- Ag<sub>3</sub>PO<sub>4</sub> (P-43n), +1.5% (001) biaxial strain: HSE06 calculated band gap E<sub>g</sub> 1.78 eV
- Cs<sub>2</sub>CrOBr<sub>5</sub> (I4mm): ωB97X calculated band gap E<sub>g</sub> 6.27 eV
- Hf<sub>2</sub>GaC (R3m), pressurized to 4 GPa: PBEsol calculated band gap E<sub>g</sub> 0.00 eV
- InGaB<sub>2</sub>As<sub>4</sub> (P1), constrained to the InGaB<sub>2</sub>P<sub>4</sub> lattice: HSE06 calculated band gap E<sub>g</sub> 0.63 eV
- La<sub>3</sub>RhPd<sub>2</sub>Ga<sub>3</sub> (P-62m): HISS+SOC calculated band gap E<sub>g</sub> 0.00 eV
- Y<sub>2</sub>Re<sub>2</sub>CSi<sub>2</sub> (C2/m), pressurized to 3 GPa: vdW-DF3-opt2 calculated band gap E<sub>g</sub> 0.00 eV
- Nb<sub>2</sub>PtNi (P2<sub>1</sub>/m): PBEsol calculated band gap E<sub>g</sub> 0.00 eV
- LaPb<sub>2</sub>TaO<sub>6</sub> (I4/m), pressurized to 6 GPa: mTASK calculated band gap E<sub>g</sub> 2.89 eV
- Ga<sub>2</sub>Al<sub>4</sub>N<sub>3</sub>As<sub>3</sub> (Cm): TASK calculated band gap E<sub>g</sub> 0.22 eV
- HgScAlSe<sub>2</sub>Te<sub>2</sub> (C2): evGW@r2SCAN calculated band gap E<sub>g</sub> 2.19 eV
- MgCd<sub>2</sub>Zn<sub>4</sub>Te<sub>7</sub> (R3m), pressurized to 1 GPa: HSE06 calculated band gap E<sub>g</sub> 1.85 eV
- Rb<sub>2</sub>HfCl<sub>4</sub>Br<sub>2</sub> (C2/m), constrained to the Cs<sub>2</sub>HfCl<sub>4</sub>Br<sub>2</sub> lattice: r2SCAN calculated band gap E<sub>g</sub> 4.18 eV
- Pt2Ge3 (P-3m1): HSE06 calculated band gap E<sub>g</sub> 0.00 eV
- Sr<sub>3</sub>Li<sub>2</sub>Fe<sub>2</sub>O<sub>5</sub>Se<sub>2</sub> (I4/mmm): TASK calculated band gap E<sub>g</sub> 0.00 eV
- PbCuPt<sub>2</sub>O<sub>6</sub> (Cmmm): LDA calculated band gap E<sub>g</sub> 0.00 eV
- β-PbO (Pbcm), +1.2% (100) biaxial strain: DD-RSH-CAM calculated band gap E<sub>g</sub> 3.30 eV; vs measured: unstrained PbO (orthorhombic beta, Pbcm): band gap 2.5 eV
- Ni2BC (Pm): HSE06 calculated band gap E<sub>g</sub> 0.00 eV
- WP<sub>2</sub> (Cmc2<sub>1</sub>): HSE06 calculated band gap E<sub>g</sub> 0.00 eV; vs measured: band gap 0 eV (a metal, no gap)
- La2Fe2CSi2 (C2/m): r2SCAN calculated band gap E<sub>g</sub> 0.00 eV
- Li<sub>2</sub>RaSiSe<sub>4</sub> (I-42m), constrained to the Li<sub>2</sub>RaGeSe<sub>4</sub> lattice: sX-LDA calculated band gap E<sub>g</sub> 2.49 eV
- VHg (R-3m): AM05 (remark: not the ground state) calculated band gap E<sub>g</sub> 0.00 eV
- CsI3In (R-3), +1.5% biaxial strain in the (0001) plane, other dimensions held: HSE06 calculated band gap E<sub>g</sub> 0.00 eV
- Sn<sub>2</sub>GeTe<sub>3</sub> (C2/c): r2SCAN (remark: doubtful: the gap is so narrow that the bands may be crossed or inverted) calculated band gap E<sub>g</sub> 0.08 eV
- NbTiMoO6 (P3m1): HSE06 calculated band gap E<sub>g</sub> 0.00 eV